epsilon-nickel nitride by GGA-PBE -> volume 9.9 Å³ per atom
strontium lanthanum gallate (I4mm), -1% biaxial strain in the (100) plane by GGA-PBEsol -> volume 13.0 Å³ per atom
Na2HCl (R-3m), -1% biaxial strain in the (10-10) plane by PBEsol+D3(BJ) -> volume 17.1 Å³ per atom
glaserite-type K3NaCr2O8, +1% uniaxial strain along [0001] by GGA-PBEsol -> volume 15.8 Å³ per atom; vs measured: unstrained K3NaCr2O8 (P-3m1): volume = 15.97 Å³/atom (diffraction)
Gd2EuO3 (Imm2), +3% uniaxial strain along [100] by GGA-PBE -> volume 20.1 Å³ per atom
CoAs2 (Pa-3) by r²SCAN -> volume 15.5 Å³ per atom; vs measured: CoAs2 (P21/c): volume = 15.42 Å³/atom (diffraction)
InAlSb2 (P3m1) by LDA -> volume 31.2 Å³ per atom
Hg2Zn2SeSTe2 (P3m1), -1.5% uniaxial strain along [0001] by CHGNet 0.3.0 (machine-learned potential) -> volume 29.1 Å³ per atom
α-cristobalite germanium dioxide (P41212), -1.6% biaxial strain in the (001) plane by PET-MAD-S 1.6 (machine-learned potential) -> volume 14.3 Å³ per atom; vs measured: unstrained GeO2 (P42/mnm): volume = 9.23 Å³/atom (diffraction)
gold (Fm-3m) by optB88-vdW -> volume 18.0 Å³ per atom; vs measured: volume = 16.88 Å³/atom (293 K, diffraction)
Sc2BiAlO6 (R3), -2% uniaxial strain along [0001] by GGA-PBEsol -> volume 11.7 Å³ per atom
RuCu2Al6 (I4/mmm) by r²SCAN -> volume 16.1 Å³ per atom
Mo4S3Te5 (Pm) by rev-vdW-DF2 -> volume 23.6 Å³ per atom
Zn2SeS (P-4m2), -1% biaxial strain in the (001) plane by CHGNet 0.3.0 (machine-learned potential) -> volume 21.6 Å³ per atom
NbHfCN (R3m) by CHGNet 0.3.0 (machine-learned potential) -> volume 11.7 Å³ per atom
Mo3WSe8 (Imm2), +3.6% biaxial strain in the (010) plane by PET-OMat-S+D3(BJ) (machine-learned potential) -> volume 20.9 Å³ per atom